{"formula": "ZrO2", "sg": "Pca21", "case": "Ag substituting for Zr, 1 in 8", "experiment": "undoped ZrO2 (phase not stated): band gap 5.6 eV (nominal reported gap)", "xc": "r2SCAN+D3(BJ)", "calculated widest gap near the Fermi level [eV]": 3.011, "calculated gap between filled and empty levels [eV]": 0.565}
{"formula": "Ca2Al2O5", "sg": "Ima2", "case": "Pt substituting for Ca, 1 in 8", "xc": "evGW0@r2SCAN", "calculated widest gap near the Fermi level [eV]": 4.768, "calculated gap between filled and empty levels [eV]": 4.768}
{"formula": "Cd5Zn3SSe7", "sg": "R3m", "xc": "HSE06 hybrid DFT", "calculated widest gap near the Fermi level [eV]": 1.583, "calculated gap between filled and empty levels [eV]": 1.583}
{"formula": "β-SrCN2", "case": "As_N, 1 in 16", "xc": "WC", "calculated widest gap near the Fermi level [eV]": 2.979, "calculated gap between filled and empty levels [eV]": 2.979}
{"formula": "Ga2AlN3", "sg": "P31m", "case": "Sn_Ga (site 1 of 2), 1 in 12", "experiment": "Ga2AlN3 (alloy, P63mc): band gap 4.09 eV (film, photoluminescence peak)", "xc": "LAK", "calculated widest gap near the Fermi level [eV]": 2.989, "calculated gap between filled and empty levels [eV]": 0.000}
{"formula": "MgCdZnSe3", "sg": "P3m1", "case": "Ga_Zn (site 2 of 2), 1 in 6", "xc": "HSE06 hybrid DFT", "calculated widest gap near the Fermi level [eV]": 1.323, "calculated gap between filled and empty levels [eV]": 0.000}
{"formula": "CsNa2TaS4", "sg": "I-42m", "xc": "RS-DDH", "calculated widest gap near the Fermi level [eV]": 4.498, "calculated gap between filled and empty levels [eV]": 4.498}
{"formula": "SrIn2N2", "sg": "P63/mmc", "xc": "r2SCAN meta-GGA", "calculated widest gap near the Fermi level [eV]": 0.621, "calculated gap between filled and empty levels [eV]": 0.621}
{"formula": "Ba4PtO6", "sg": "R-3c", "case": "neutral V_O, 44-atom cell", "xc": "GW (G0W0 from r2SCAN)", "calculated widest gap near the Fermi level [eV]": 2.718, "calculated gap between filled and empty levels [eV]": 2.718}
{"formula": "MgGaSnN3", "sg": "Cc", "xc": "HSE06 hybrid DFT", "calculated widest gap near the Fermi level [eV]": 2.472, "calculated gap between filled and empty levels [eV]": 2.472}
{"formula": "WSeS", "sg": "P-6m2", "case": "neutral W_S, 24-atom cell", "experiment": "WSeS (P3m1): optical gap 1.89 eV (film, 1 layer, 4 K, reflectance contrast and photoluminescence)", "xc": "HSE06 hybrid DFT", "calculated widest gap near the Fermi level [eV]": 0.702, "calculated gap between filled and empty levels [eV]": 0.702, "net spin moment of the cell [μB]": 2, "largest spin moment on one atom [μB]": 1.842}
{"formula": "wolframite-type ScTaO4", "sg": "P2/c", "case": "Lu_Sc, 1 in 4", "xc": "HSE06 hybrid DFT", "calculated widest gap near the Fermi level [eV]": 5.856, "calculated gap between filled and empty levels [eV]": 5.856}